## Cd₂HgZn₂S₅ (space group R3m, no. 160), (112̄0) surface plane, d_slab = 8.0 Å
r2SCAN results
surface energy σ: 0.35 J m⁻²

## InGaSeTe (space group P-6m2), As substituting for Te, 1 in 8
PBE+D3 results
remark: doubtful: it includes the strain energy of another functional's geometry
substitutional energy: 0.74 eV

## CdHgSSe (space group R3m), (11-20) surface, 4.2 Å film
PBE+D3 results
EA: 3.94 eV

## Au₄Al (space group R3̄m, no. 166)
EAM (force field) results
remark: doubtful: it relaxed to a cell whose proportions differ from the given one's by over 8%
average volume per atom: 17.0 Å3/atom
lab value: Au4Al (P213): volume = 16.59 Å³/atom (diffraction)

## MgO (space group Pm3̄n, no. 223), (001) surface plane, d_slab = 3.8 Å
HSEsol results
ionization potential: 4.60 eV
lab value: MgO (Fm-3m): ionisation energy = 6.7 eV (MIES)

## In₅AlPAs₅ (space group P1, no. 1)
HSE06@PBE results
calculated maximum gap around the Fermi energy: 0.794 eV
calculated energy separation between the highest filled and lowest empty states: 0.794 eV

## TaNbSe₂Te₂ (space group P6̄m2, no. 187), vanadium incorporated on the niobium sublattice, 1 of 4 replaced
PBE+D3(BJ) results
DOS near E_F (about ±0.4 eV): 0.705 states/eV per atom
degree of spin polarisation around E_F: -9.83 %
net spin magnetisation per cell: 2.784 μB
maximum spin magnetic moment on a single atom: 1.268 μB

## Ti₃O₅ (space group Cmcm, no. 63)
HSE06 results
maximum spin magnetic moment on a single atom: 0.641 μB

## Y₂Si₃N₄O₃ (space group P4̄2₁m, no. 113), (100) surface plane, d_slab = 7.6 Å
PBE results
ionization potential: 4.40 eV

## InGaPSb (space group P3m1, no. 156), (112̄0) surface plane, d_slab = 8.5 Å
PBE+D3(BJ) results
remark: doubtful: it includes the strain energy of another functional's geometry
surface energy σ: 0.41 J m⁻²

## Zn₂PBr (space group R3m, no. 160), 2D sheet, N = 2 layers
PBE+D3(BJ) results
remark: doubtful
EA: 4.02 eV

## TaSiC₂ (space group P3m1, no. 156), nitrogen incorporated on the carbon sublattice (NC) (site 5 of 6), 1 of 18 replaced
PBEsol results
lattice constant a: 3.196 angstrom
length of lattice vector c: 16.40 angstrom
doped-site bond distance d_avg, averaged over the 4 nearest neighbours: 2.015 angstrom
relative variation of the volume per atom: -0.560 %

## AgCu₂ (space group P3̄m1, no. 164), (101̄0) surface plane, d_slab = 4.7 Å
PBEsol results
surface energy σ: 1.43 J m⁻²

## AlSb, (110) surface plane, d_slab = 11.0 Å
PET-MAD-S 1.6+D3(BJ) (machine-learned potential) results
surface energy σ: 0.78 J m⁻²

## Hg₂ZnSTe₂ (space group Imm2, no. 44), (010) surface plane, d_slab = 8.8 Å
PBE+D3 results
EA: 4.07 eV

## RuCuAl₄ (space group I422, no. 97), (100) surface plane, d_slab = 8.9 Å
PBE results
calculated electronic band gap: 0.00 eV

## BN (space group P-6m2), sheet, 2 layers
r2SCAN results
calculated electronic band gap: 5.05 eV
lab value: BN (P-6m2): optical gap = 5.83 eV (film, 1 layer, UV-vis absorption)

## NbSe₂Br₂ (space group P1̄, no. 2), 2D sheet, N = 2 layers
PBE+D3(BJ) results
cleavage energy E_cl: 0.31 J m⁻²

## Ca₄SeS₃ (space group Pm3̄m, no. 221)
PBEsol results
Debye temperature Θ_D from the average sound velocity: 421.9 K

## BaAl4 (space group I4/mmm), (100) surface, 9.0 Å film
WC results
work function Φ: 3.08 eV

## tetragonal WSi2 (space group I4/mmm), under -0.5% of biaxial strain in the (001) plane
PBE results
DOS near E_F (about ±0.4 eV): 0.132 states/eV per atom

## YBiO₂Cl₂, 2D sheet
MACE-MPA-0 (machine-learned potential) results
formation enthalpy: -2.31 eV atom⁻¹

## TeS₃ (space group Im3̄m, no. 229), (111) surface plane, d_slab = 9.6 Å
RPBE results
remark: doubtful: it includes the strain energy of another functional's geometry
surface energy σ: -0.44 J m⁻²

## IrPtSi₂ (space group P2₁/m, no. 11), (010) surface plane, d_slab = 7.1 Å
PBEsol results
average nearest-neighbour interatomic distance: 2.345 angstrom
height difference between the highest and lowest nuclei in the film: 5.344 angstrom
minimum interatomic distance: 2.304 angstrom